Computed values

HgIBr (P212121) by r²SCAN => theoretical Eg 2.49 eV; vs measured: HgIBr (alloy, Cmc21): band gap = 2.7 eV (approximate absorption edge from UV-vis diffuse reflectance)
monoclinic Cs2AgAuCl6 (No. 12) by HSE06 => theoretical Eg 2.22 eV
hexagonal CsHgAs (No. 194) by r2SCAN+rVV10 => theoretical Eg 0.00 eV
cubic Ba2HfGeO6 (No. 225) by an optimally tuned hybrid with spin-orbit coupling => theoretical Eg 6.53 eV
tetragonal K7CuF9 (No. 123) by r²SCAN => theoretical Eg 0.73 eV
tetragonal ZnSO4 (No. 121) by HSE06 => theoretical Eg 6.05 eV
Eu2O2S (P-3m1) by r2SCAN+rVV10 => theoretical Eg 0.00 eV
rhombohedral Bi2TeS2 (No. 160) by HSE06 => theoretical Eg 1.21 eV
coesite (SiO2) (No. 15) by r²SCAN => theoretical Eg 6.53 eV; vs measured: SiO2 (P3121): band gap = 8.6 eV (XPS valence edge plus core-level electron energy loss onset)
CsTe4 (P21/c) by HSE06 => theoretical Eg 0.90 eV
tetragonal SrCu2Sb2 (No. 129) by PBE => theoretical Eg 0.00 eV; vs measured: band gap = 0 eV (a metal, no gap)
tetragonal GeSiF8 (No. 113) by HSE06 => theoretical Eg 8.56 eV
tetragonal SrBiO2Cl (No. 107) by HSE06 => theoretical Eg 3.11 eV; vs measured: SrBiO2Cl (Cmcm): band gap = 3.5 eV (powder)
trigonal PbO2 (No. 164) by HSE06+D3 => theoretical Eg 1.63 eV; vs measured: PbO2 (β, P42/mnm): optical gap = 1.7 eV
RbAu2As (I41/amd) by HSE06 => theoretical Eg 0.96 eV
rhombohedral NaYS2 (No. 166) by r²SCAN => theoretical Eg 2.71 eV; vs measured: NaYS2 (R-3m): optical gap = 4.01 eV (at room temperature, from photoluminescence excitation spectra, on an Eu-doped single crystal)
stannite Cu2ZnGeSe4 (I-42m) by HSEsol => theoretical Eg 0.90 eV; vs measured: Cu2ZnGeSe4 (tetragonal): band gap = 1.63 eV
triclinic NaH2BCO5 (No. 2) by HSE06 => theoretical Eg 7.58 eV
tetragonal PbSO4 (No. 121) by DD-r2SCANH with spin-orbit coupling => theoretical Eg 6.47 eV
orthorhombic LaAgO2 (No. 62) by r2SCANh => theoretical Eg 3.21 eV
trigonal SrCaZn4N4 (No. 164) by HSE06 => theoretical Eg 1.77 eV
tetragonal RbLiMn2P2 (No. 129) by r2SCAN+rVV10 => theoretical Eg 0.76 eV
monoclinic LaAuCN2 (No. 11) by r²SCAN => theoretical Eg 0.61 eV
orthorhombic ZrV2C2 (No. 18) by PBE => theoretical Eg 0.00 eV
cubic Cs3AuF4 (No. 221) by HSE06 => theoretical Eg 2.21 eV
cryolite-type Na3AlH6 by GW (G0W0 from r2SCAN) => theoretical Eg 5.75 eV
trigonal NaAgI2 (No. 156) by HSE06 => theoretical Eg 3.16 eV
orthorhombic Cu2WO4 (No. 42) by DD-r2SCANH with spin-orbit coupling => theoretical Eg 0.98 eV; vs measured: Cu2WO4 (P1): band gap = 1.97 eV (powder, diffuse reflectance)
Cu2SiS3 (Cmc21) by r2SCAN+rVV10 => theoretical Eg 1.52 eV; vs measured: Cu2SiS3 (phase not stated): band gap = 2.56 eV
orthorhombic CsLi2Bi (No. 59) by HSE06 => theoretical Eg 0.84 eV
tetragonal Ni2AlSi (No. 139) by PBE => theoretical Eg 0.00 eV
tetragonal TaNbOs (No. 107) by r²SCAN => theoretical Eg 0.00 eV